First-principles data

Calculations on MoSe$_{4}$Te$_{4}$W$_{3}$ (P3m1, No. 156) (biaxially strained by -3% in the (0001) plane, cell otherwise fixed) with SCAN yield a theoretical lowest direct band-gap energy E$_{dir}$ of 0.972 eV.
Calculations on Ba$_{2}$BiNbO$_{6}$ (barium bismuth niobium oxide) (Amm2, No. 38) with PBE yield a theoretical lowest direct band-gap energy E$_{dir}$ of 0.982 eV. In the lab, Ba2BiNbO6 (double perovskite, R-3) shows a smallest direct gap of 3.24 eV (film, UV-vis transmission and reflection).
Calculations on aluminum bismuth iron oxide (AlBiFe2O6) (R3, rhombohedral) with r2SCAN0 yield a theoretical lowest direct band-gap energy E$_{dir}$ of 3.937 eV and a largest atomic spin magnetic moment of 4.207 μB.
With LDA, we obtain for brownmillerite Sr2In2O5 (Ima2) (-3% uniaxial strain along [001]) a theoretical lowest direct band-gap energy E$_{dir}$ of 0.754 eV.
With PBEsol, we obtain for MgO (Fm-3m) a theoretical lowest direct band-gap energy E$_{dir}$ of 4.634 eV. Measurements on it find a band gap of 8.0 eV (NaCl type).
With revPBE, we obtain for Cd2BiAsS6 (P-31m) (remark: doubtful: the gap is so narrow that the bands may be crossed or inverted) a theoretical lowest direct band-gap energy E$_{dir}$ of 0.154 eV.
Calculations on an isolated sheet of ZrSnS$_{4}$ (zirconium tin sulfide) with GLLB-SC yield a theoretical lowest direct band-gap energy E$_{dir}$ of 1.855 eV.
Calculations on NbO$_{4}$Sb (Cmmm, No. 65) with HSE03 yield a theoretical lowest direct band-gap energy E$_{dir}$ of 1.028 eV. In the lab, NbO4Sb (Pna21) shows a band gap of 3.1 eV (powder).
With HSE06@PBE, we obtain for Bi$_{2}$Sb$_{2}$Se$_{3}$Te$_{3}$ (Cm, No. 8) (under uniaxial strain of -1% in the [010] direction) a theoretical lowest direct band-gap energy E$_{dir}$ of 0.448 eV.
With LDA, we obtain for InGaAl4N6 (Cm) a theoretical lowest direct band-gap energy E$_{dir}$ of 2.403 eV.
Calculations on BiAlO$_{3}$ (bismuth aluminum oxide) (R$\bar{3}$, No. 148) with HSE06@PBE yield a theoretical lowest direct band-gap energy E$_{dir}$ of 4.567 eV.
With r2SCAN, we obtain for SrMgO2 (P4/mmm) a theoretical lowest direct band-gap energy E$_{dir}$ of 2.620 eV.
With PBE0, we obtain for HfN$_{2}$OSi (Cm, No. 8) a theoretical lowest direct band-gap energy E$_{dir}$ of 5.204 eV.
With HSE06@PBE, we obtain for an isolated sheet of Bi$_{5}$SbSeTe$_{8}$ (+2% in-plane biaxial strain) a theoretical lowest direct band-gap energy E$_{dir}$ of 1.240 eV.
With r2SCAN, we obtain for CsTaS3 (P63mc) a theoretical lowest direct band-gap energy E$_{dir}$ of 0.680 eV.
Calculations on KMnSb (P4/nmm) with HSE06 yield a theoretical lowest direct band-gap energy E$_{dir}$ of 1.834 eV and a largest atomic spin magnetic moment of 4.273 μB. When KMnSb (P4/nmm) is measured, the ordered moment is 4.1 μB (powder, for Mn, 11 K, neutron diffraction).
With PBEsol, we obtain for hafnia (P4$_{2}$/nmc, No. 137) (biaxially strained by +3% in the (001) plane, cell otherwise fixed) a theoretical lowest direct band-gap energy E$_{dir}$ of 4.162 eV. In the lab, unstrained HfO2 (phase not stated) shows a smallest direct gap of 5.9 eV.
Calculations on TiSi2C3 (I-4m2) (+1% biaxial strain in the (001) plane) with PBE yield a theoretical lowest direct band-gap energy E$_{dir}$ of 0.865 eV.
With PBE, we obtain for Al$_{2}$InN$_{8}$Sc$_{3}$Y$_{2}$ (Pmm2, No. 25) (+5.4% [100]/[010] shear strain) a theoretical lowest direct band-gap energy E$_{dir}$ of 0.618 eV.
Calculations on SSeZr (P3m1, No. 156) (using the SnSSe cell parameters) with HSE06 yield a theoretical lowest direct band-gap energy E$_{dir}$ of 1.967 eV.
With PBEsol, we obtain for BaCaTi2O6 (Fm-3m) (on the lattice of BaSrTi2O6) a theoretical lowest direct band-gap energy E$_{dir}$ of 1.755 eV.
With vdW-DF-C09, we obtain for ordered Sn$_{0.75}$Si$_{0.25}$O$_{2}$ (P2/m, No. 10) (pressurized to 10 GPa) a theoretical lowest direct band-gap energy E$_{dir}$ of 1.670 eV.
Calculations on a sheet of Mo3SSe3Te2 (+0.5% biaxial strain in its plane) with HSE06@PBE yield a theoretical lowest direct band-gap energy E$_{dir}$ of 1.906 eV.
With LAK, we obtain for zinc germanium nitride (P2$_{1}$/c, No. 14) a theoretical lowest direct band-gap energy E$_{dir}$ of 2.126 eV. Experimentally, ZnGeN2 (beta-NaFeO2-type orthorhombic, Pna21) has a band gap of 3.4 eV (powder, UV-vis diffuse reflectance).
With HSE06@PBE, we obtain for In$_{4}$GaAlN$_{6}$ (indium gallium aluminum nitride) (Cm, No. 8) a theoretical lowest direct band-gap energy E$_{dir}$ of 1.621 eV.
With TPSS, we obtain for AuBS$_{2}$ (P3m1, No. 156) a theoretical lowest direct band-gap energy E$_{dir}$ of 0.864 eV.
With HSE06@PBE, we obtain for ordered CdS$_{0.5}$Se$_{0.5}$ (I2$_{1}$2$_{1}$2$_{1}$, No. 24) (biaxially strained by +2% in the (001) plane, cell otherwise fixed) a theoretical lowest direct band-gap energy E$_{dir}$ of 1.437 eV.
Calculations on AgCuHgI$_{4}$ (silver copper mercury iodide) (P222, No. 16) ((100) in-plane biaxial strain of +0.8%) with PBE yield a theoretical lowest direct band-gap energy E$_{dir}$ of 0.587 eV.
With r2SCAN, we obtain for NaCdSb (sodium cadmium antimonide) (Pnma, No. 62) ((100) in-plane biaxial strain of -1.2%) a theoretical lowest direct band-gap energy E$_{dir}$ of 0.529 eV.
Calculations on a sheet of WMoS3Se (+1.6% uniaxial strain in its plane, at right angles to a shortest lattice vector) with PBE0@PBE yield a theoretical lowest direct band-gap energy E$_{dir}$ of 2.777 eV.
With HSE06@PBE, we obtain for BaHf2O6Sr (P4/mmm, no. 123) (uniaxial strain ε = +2% along [110]) a theoretical lowest direct band-gap energy E$_{dir}$ of 5.559 eV.
Calculations on an isolated sheet of Pt$_{2}$ZrTiS$_{8}$ (platinum zirconium titanium sulfide) with HSEsol yield a theoretical lowest direct band-gap energy E$_{dir}$ of 1.367 eV.